Calculated properties

Crystal  Case  Method  Cell volume per atom [Å^3/atom]  experiment
NaCl-type LaS  (001) biaxial strain, ε = -0.8%  DFT-PBEsol  24  unstrained LaS (Fm-3m): volume 24.24 Å³/atom (diffraction)